First-principles data

We ran r2SCAN+rVV10 on K1 O6 Te2 Y1 in Pnma and found that its lattice constant a is 13.440 Å, its lattice constant b is 6.016 Å and its lattice constant c is 8.335 Å. As measured, it has a = 13.563, b = 5.991, c = 8.56 Å (298 K, diffraction, on the paper's own axes).
When RhAs3 in Im-3 is calculated with HSEsol, the calculated band gap is 0.00 eV.
When A15 Cr3Ga in Pm-3n is calculated with r2SCAN+rVV10, the spin moment of Cr is 2.90 μB.
We ran LDA on Ag6 Mo10 O33 in P-1 (remark: it relaxed far from the starting structure) and found that its volume is 12.8 Å³/atom. Experimentally, it has a volume of 13.71 Å³/atom (diffraction).
We ran BEEF-vdW on spinel CdCr2O4 in Fd-3m and found that its spin moment of Cr is 2.45 μB.
We ran HSEsol on MoSi2-type Hf2Cu and found that its formation energy is -0.14 eV/atom.
When Ge (germanium) is calculated with rev-vdW-DF2, the TO phonon at Γ is 277 cm⁻¹ and the LO phonon at Γ is 277 cm⁻¹. When it is measured, the zone-centre TO phonon is 37.3 meV (zone-centre optical phonon) and the zone-centre LO phonon is 301 cm⁻¹ (300 K).
We ran r2SCAN on α-Bi2O2(SeO3) in Aem2 and found that its cohesive energy is 3.86 eV per atom.
When PdH (palladium monohydride) in Fm-3m is calculated with AM05, the isotropic shear modulus is 49.8 GPa, the isotropic Young's modulus is 138 GPa, the isotropic Poisson's ratio is 0.387, the elastic constant C11 is 246 GPa, the elastic constant C12 is 182 GPa and the elastic constant C13 is 182 GPa.
We ran rVV10 on GaAs (gallium(III) arsenide) and found that its elastic constant C33 is 93.3 GPa, its elastic constant C44 is 48.3 GPa and its elastic constant C66 is 48.3 GPa. In the lab, GaAs (F-43m) shows a C44 of 59.5 GPa (cubic).
We ran revPBE+D3 on FeB-type titanium monosilicide and found that its formation energy is -0.93 eV/atom. As measured, it has a formation enthalpy of -39.2 kcal/mol (298 K).
We ran HSE06+D3 on K3YF6 (potassium hexafluoroyttrate) in P21/c and found that its formation energy is -3.53 eV/atom.
When GaBr3 (gallium(III) bromide) in P21/c is calculated with HSE06, the lattice constant a is 9.473 Å, the lattice constant b is 6.331 Å, the lattice constant c is 11.953 Å and the cell angle β is 108.39 degrees.
We ran revTPSS on C15 Laves phase TaV2 and found that its isotropic shear modulus is 39.2 GPa, its isotropic Young's modulus is 111 GPa, its isotropic Poisson's ratio is 0.413, its elastic constant C11 is 278 GPa, its elastic constant C12 is 181 GPa and its elastic constant C13 is 181 GPa. In the lab, it shows a shear modulus of 47.8 GPa (10 K, resonant ultrasound spectroscopy) and a Poisson's ratio of 0.375 (300 K, resonant ultrasound spectroscopy). In the lab, TaV2 (alloy, Im-3m) shows a Young's modulus of 143.8 GPa (295 K, resonant ultrasound spectroscopy).
When rock-salt LaTe in Fm-3m is calculated with PBE+D3, the bulk modulus is 61 GPa. Measurements on it find a bulk modulus of 60.6 GPa.
We ran SCAN on zinc-blende GaP in F-43m and found that its calculated band gap is 1.82 eV. Measurements on GaP (F-43m) find a band gap of 2.26 eV (300 K).
When Ba2 Gd1 In1 Te5 in Cmc21 is calculated with AM05, the spin moment of Gd is 6.89 μB.
When Ga1 Pd2 Zr1 in Fm-3m is calculated with HSEsol, the formation energy is -0.89 eV/atom.
When rock-salt barium monoselenide in Fm-3m is calculated with r2SCAN+rVV10, the static dielectric constant is 11.9. Experiment gives it a static permittivity of 10.7.
We ran MS2 on ThRh3 in Pm-3m and found that its net magnetic moment is 0.00 μB/atom.
When cotunnite-type lead dibromide is calculated with r2SCAN, the lattice constant a is 8.142 Å, the lattice constant b is 4.740 Å and the lattice constant c is 9.798 Å. Measurements on it find a = 8.068, b = 4.767, c = 9.466 Å (on the paper's own axes).
We ran PBE0 on zircon erbium vanadate and found that its elastic constant C33 is 338 GPa, its elastic constant C44 is 51.9 GPa and its elastic constant C66 is 21.6 GPa. When it is measured, the C33 is 313 GPa (Brillouin scattering), the C44 is 50.1 GPa (Brillouin scattering) and the C66 is 17.7 GPa (Brillouin scattering).
We ran r2SCAN on Fe2P-type Pd2Ge and found that its volume is 15.1 Å³/atom.
We ran r2SCAN+U+rVV10 with independent particles and HSE06's gap, at long wavelengths on lawrencite (iron(II) chloride) (cell and atomic positions from r²SCAN+U+rVV10) and found that its refractive index is 1.89 and its birefringence is 0.0847. In the lab, FeCl2 (R-3m) shows a refractive index of 1.567 (lawrencite, at 589 nm).
We ran SCAN on hexagonal Sc3In in P63/mmc and found that its net magnetic moment is 0.43 μB/atom. Measurements on it find a saturation moment per atom of 0.0338 μB.
We ran B3LYP on hafnium tin carbide MAX phase in P63/mmc and found that its bulk modulus is 136 GPa. In experiments on it, the bulk modulus is 169 GPa (211 MAX phase, hexagonal, powder, 300 K, high-pressure energy-dispersive XRD in DAC).
When beta-disodium disulfide is calculated with PBE, the calculated band gap is 1.20 eV.
We ran BLYP on BaFeSi4O10 in P4/ncc and found that its volume is 15.2 Å³/atom. In experiments on it, the volume is 14.19 Å³/atom (diffraction).
When L12 ZrRh3 in Pm-3m is calculated with HSEsol, the bulk modulus is 257 GPa.
When SmPO4 (samarium orthophosphate) in P21/c is calculated with PBE+D3, the static dielectric constant is 11.8. Measurements on it find a static permittivity of 11.1 (ceramic, at microwave frequency).
When delta-yttrium sesquisulfide is calculated with vdW-DF-cx, the formation energy is -2.21 eV/atom. In the lab, Y2S3 (P21/m) shows a formation enthalpy of -1180 kJ/mol (298 K).
When α-beryllia is calculated with revPBE+D3, the electronic permittivity is 3.08. In experiments on BeO (P63mc), the electronic permittivity is 2.9 (square of refractive index).